DFT results

MgNi2Sn2 (space group Cmcm) was studied in r²SCAN, where its density equals 6.53 g/cm³, its energy above competing phases equals 226 meV/atom, its cohesive energy equals 3.53 eV/atom and its states at Fermi level equals 0.44 per eV per atom. CsDy2Ag3Te5 (space group Cmcm) was studied in r²SCAN+rVV10, where its formation energy equals -1.04 eV/atom. FeRh₃ (space group I4/mmm) was studied in r²SCAN, where its volume equals 13.5 Å³/atom. Within GGA-PBEsol, the (311) surface of half-Heusler TiRhSn is found to have a surface energy of 1.33 J/m2. The (110) surface of CaGdPt4 (space group F-43m) was studied in r²SCAN, where its surface energy equals 1.49 J/m2. Within r²SCANh, ZrBe16Ge7Si8P32 (space group I-4) is found to have a formation energy of -0.41 eV/atom. Within HSE, Sm2CuGe2O8 (space group Cm) (remark: 4f levels left out) is found to have a calculated least direct gap of 4.04 eV. Within r²SCAN+rVV10, the (110) surface of CaLaAlO₄ (space group I4mm) (atoms: as cut) is found to have a semilocal ionisation energy of 7.28 eV and a semilocal electron affinity of 3.88 eV. A neutral tin vacancy (V_Sn) in BaAuSn₃ (space group I4mm) was studied in r²SCAN, where its change of the net moment by a vacancy equals 0.00 μB. Within r²SCAN, the (101) surface of Sc₄CoRu₃ (space group I4/mmm) is found to have a surface energy of 1.99 J/m2. W15InB16 (space group C2) was studied in r²SCAN, where its density equals 15.06 g/cm³, its energy above competing phases equals 125 meV/atom, its cohesive energy equals 7.15 eV/atom and its states at Fermi level equals 0.36 per eV per atom. Within the filling of voids (r²SCAN), Sc2Mo3O12 (space group Pbcn) (element: Li) is found to have a Li atoms taken up per formula unit of 0.5. Interstitial nitrogen (Nᵢ) in ScAl₃N₄ (space group Cm) was studied in r²SCAN, where its binding energy of one added N atom equals -3.11 eV, its volume that one added N atom takes up equals 11.5 Å³ and its change of the cell's net moment with one N atom added equals 1 μB. MgZnTe2 (space group P3m1) was studied in HSE, where its formation energy equals -0.81 eV/atom. LiGeSbTe₃ (space group Imm2) was studied in r²SCAN+rVV10, where its volume equals 27.4 Å³/atom. Within r²SCAN+rVV10, the (012) surface of Sb₄Se₃S₃ (space group Pmc2₁) is found to have a surface energy of 0.31 J/m2. Within DD-RSH-CAM, as a correction to r²SCAN, the (001) surface of SbB₃O₆ (space group C2) is found to have an ionisation energy by DD-RSH-CAM of 8.68 eV and an electron affinity by DD-RSH-CAM of 1.66 eV. The (101̄4) surface of Bi₄MgTe₇ (space group P3̄m1) was studied in RPBE, where its adsorption energy of H by RPBE equals 0.12 eV. W11Al4 (space group P42/mnm) was studied in r²SCAN, where its bulk modulus equals 264 GPa. Ti4CN (space group Imma) was studied in GGA-PBEsol, where its density equals 4.80 g/cm³, its energy above competing phases equals 34 meV/atom and its states at Fermi level equals 0.84 per eV per atom. Within r²SCAN+rVV10, HfSnO₄ (space group Cmmm) is found to have a depth of the self-trapped hole's level of 1.35 eV and a hole self-trapping energy of 0.28 eV. La3Ni2Sn3 (space group Cmcm) was studied in GGA-PBEsol, where its formation energy equals -0.67 eV/atom. MnAlGe (space group Imm2) was studied in r²SCAN, where its net magnetic moment equals 0.00 μB/atom. Experiment gives MnAlGe (P4/nmm) a net moment of 0.567 μB/atom (extrapolated to 0 K, by magnetisation measurements, on a single crystal). Within r²SCAN, MgHfCu4 (space group F-43m) is found to have a net magnetic moment of 0.00 μB/atom.